Computed values

HSE06 predicts that monoclinic Ca3 Pb1 S6 Sn2 (C2/m) has a mean atomic volume of 24 Å3/atom.
GAM gives cubic Al5 Co4 Si3 (P-43m) a mean atomic volume of 14 Å3/atom.
r2SCAN+SOC predicts that trigonal Cd3 Mg3 S4 Te2 (P3m1) has a mean atomic volume of 27 Å3/atom.
BEEF-vdW predicts that trigonal Cd6 S1 Se7 Zn2 (P3m1) has a mean atomic volume of 28 Å3/atom.
PBEsol gives tetragonal Sb1 Zr2 (I4/mmm) a mean atomic volume of 22 Å3/atom.
LDA gives orthorhombic Al2 Ru1 (Fddd) (biaxial ε∥ = -0.5%, (100) plane) a mean atomic volume of 13 Å3/atom.
HISS predicts that hexagonal Ba1 Ge1 Zn1 (P6₃/mmc) has a mean atomic volume of 28 Å3/atom. In experiments on it, the volume is 27.68 Å³/atom (diffraction).
PBEsol predicts that tetragonal Cs4 Cu1 K1 O2 Se1 (P4/mmm) has a mean atomic volume of 33 Å3/atom.
HSE06 gives TaAs (R3m) a mean atomic volume of 17 Å3/atom.
PBEsol gives orthorhombic Al2 In1 N3 (Cmc2₁) a mean atomic volume of 12 Å3/atom.
PBEsol predicts that La3FeBi (R3m) has a mean atomic volume of 28 Å3/atom.
PBEsol predicts that MgS (P42/mnm) has a mean atomic volume of 24 Å3/atom. As measured, MgS (Fm-3m) has a volume of 17.61 Å³/atom (diffraction).
PBEsol predicts that trigonal Al3 Ni1 Ru2 (P-3m1) (P = 2.5 GPa) has a mean atomic volume of 13 Å3/atom.
r2SCAN predicts that cubic Ag2 Cu1 In1 (F-43m) has a mean atomic volume of 17 Å3/atom.
PBEsol predicts that tetragonal Be2 Cd3 Se1 Te4 (I-4m2) has a mean atomic volume of 28 Å3/atom.
rVV10 gives tetragonal Al1 Cu2 In1 Ni2 Ti2 (P-4m2) a mean atomic volume of 14 Å3/atom.
HSE06 gives Sr2Bi2O7 (Imma) (+1% biaxial strain in the (010) plane) a mean atomic volume of 15 Å3/atom.
PET-OMat-S (machine-learned potential) gives rhombohedral ordered Cd₀.₂Zn₀.₈S (R3m) a mean atomic volume of 21 Å3/atom.
LDA gives rhombohedral Be1 Mg1 S4 Zn2 (R3m) a mean atomic volume of 18 Å3/atom.
SevenNet-0 (machine-learned potential) predicts that monoclinic Pt5 Rh1 (C2/m) (uniaxially strained by +2.4% along [100]) has a mean atomic volume of 16 Å3/atom.
PBEsol gives D022 TaPd3 (I4/mmm) (+2.4% uniaxial strain along [100]) a mean atomic volume of 15 Å3/atom. As measured, unstrained TaPd3 (I4/mmm) has a volume of 15.01 Å³/atom (diffraction).
r2SCAN gives Sn2Sb2Te3Se2 (Cm) a mean atomic volume of 32 Å3/atom.
PBEsol predicts that cubic Al2 Cu1 La1 (F-43m) has a mean atomic volume of 19 Å3/atom.
PBEsol predicts that Rb2BiSbO4 (C2) (-3% uniaxial strain along [100]) has a mean atomic volume of 21 Å3/atom.
SOGGA predicts that rhombohedral Rh (rhodium) (R-3m) has a mean atomic volume of 13 Å3/atom. Experiment gives Rh (Fm-3m) a volume of 13.75 Å³/atom (diffraction).
PBEsol gives CsKNaP (P-3m1) (remark: doubtful: it relaxed to a cell whose proportions differ from the given one's by over 8%) a mean atomic volume of 34 Å3/atom.
HSE06 gives monoclinic O9 Pb1 Ti4 (C2) a mean atomic volume of 14 Å3/atom.
r2SCAN+rVV10 gives monoclinic Rh1 V1 (P2/m) a mean atomic volume of 13 Å3/atom. As measured, Rh1 V1 (P4/mmm) has a volume of 13.58 Å³/atom (diffraction).
rev-vdW-DF2 gives monoclinic Au1 P1 S2 (Pm) (biaxial ε∥ = +2%, (100) plane) a mean atomic volume of 23 Å3/atom.
PBEsol predicts that orthorhombic In1 Li1 S1 Se1 (I2₁2₁2₁) (uniaxially strained by -1.5% along [100]) has a mean atomic volume of 24 Å3/atom.
AFQMC gives zinc-blende CdTe (F-43m) a mean atomic volume of 34 Å3/atom. When CdTe (F-43m) is measured, the volume is 34.01 Å³/atom (diffraction).
HSE12s gives tetragonal Ca1 Ir1 Si3 (I4mm) a mean atomic volume of 17 Å3/atom.